Task: estimate the optB88-vdW result for Mo2Ta2S7Se (P3m1) (on the lattice of Mo2V2S7Se) (remark: doubtful).
Answer: density of states within about 0.4 eV of the Fermi level 0.351 states/eV per atom

Task: estimate the RPBE result for cementite (Fe3C) (+2% uniaxial strain along [001], other dimensions held).
Answer: density of states within about 0.4 eV of the Fermi level 0.821 states/eV per atom, spin polarisation near the Fermi level -29.78 % and largest spin moment on one atom 2.052 μB

Task: estimate the DFT-PBE result for Ge3P4 (Fd-3m).
Answer: density of states within about 0.4 eV of the Fermi level 0.483 states/eV per atom, shear modulus (Hill average) 9.18 GPa, Young's modulus (Hill average) 26.46 GPa, elastic constant C11 81.02 GPa, elastic constant C12 70.80 GPa and elastic constant C44 13.59 GPa

Q: What does DFT-PBEsol give for GeSi5C5Sn (Pm) (+1% biaxial strain in the (001) plane)?
A: The density of states within about 0.4 eV of the Fermi level is 0.108 states/eV per atom, the energy relative to the unstrained cell is 2.530 meV/atom and the mean in-plane stress, positive in tension is 3.367 GPa.

Q: What does DFT-r2SCAN give for Te2MoO9 (P4/mmm)?
A: The density of states within about 0.4 eV of the Fermi level is 0.124 states/eV per atom.

Q: What does DFT (LDA) give for TaVSn2S6TeSe (P3m1)?
A: The density of states within about 0.4 eV of the Fermi level is 0.415 states/eV per atom, the spin polarisation near the Fermi level is 33.88 % and the largest spin moment on one atom is 1.126 μB.

Q: What does SCAN give for Si5GeSb8 (Pm) (+1% uniaxial strain along [100]) (remark: doubtful)?
A: The density of states within about 0.4 eV of the Fermi level is 0.287 states/eV per atom.

Q: What does DFT-PBE give for Nb2Mo2Se3Te5 (P3m1) (remark: doubtful)?
A: The density of states within about 0.4 eV of the Fermi level is 0.475 states/eV per atom.

Task: estimate the LDA (VWN) result for L10 PtFe (P4/mmm) (at 1.5 GPa).
Answer: density of states within about 0.4 eV of the Fermi level 1.262 states/eV per atom and largest spin moment on one atom 2.823 μB
In the lab, PtFe (P4/mmm) shows an ordered moment of 2.8 μB (for Fe, by neutron diffraction, on a bulk sample).

Q: What does DFT-PBEsol give for ZrTi3Ge4Si4 (C2) (+1% uniaxial strain along [001])?
A: The density of states within about 0.4 eV of the Fermi level is 0.368 states/eV per atom, the energy relative to the unstrained cell is 1.565 meV/atom and the uniaxial stress, positive in tension is 3.263 GPa.

Task: estimate the DFT-PBE result for CrMnPt2Cd2 (Pm).
Answer: density of states within about 0.4 eV of the Fermi level 0.549 states/eV per atom and largest spin moment on one atom 3.968 μB

Task: estimate the DFT-PBE result for CaMn4O8 (R-3m) (-1% biaxial strain in the (0001) plane).
Answer: density of states within about 0.4 eV of the Fermi level 0.349 states/eV per atom, spin polarisation near the Fermi level -99.48 % and largest spin moment on one atom 2.454 μB

Q: What does GFN1-xTB (tight binding) give for SiC (Pmm2) (+4.5% biaxial strain in the (100) plane, other dimensions held)?
A: The density of states within about 0.4 eV of the Fermi level is 0.292 states/eV per atom, the energy relative to the unstrained cell is 50.17 meV/atom and the mean in-plane stress, positive in tension is 13.22 GPa.

Task: estimate the DFT-PBE result for In2B5AlN8 (P3m1).
Answer: density of states within about 0.4 eV of the Fermi level 0.066 states/eV per atom

Task: estimate the DFT (LDA) result for SnSi5C4Ge2 (P3m1) (+1% biaxial strain in the (10-10) plane).
Answer: density of states within about 0.4 eV of the Fermi level 0.165 states/eV per atom

Task: estimate the DFT-PBE result for LiCo7O8 (R-3m) (remark: doubtful).
Answer: density of states within about 0.4 eV of the Fermi level 1.207 states/eV per atom and spin polarisation near the Fermi level -8.84 %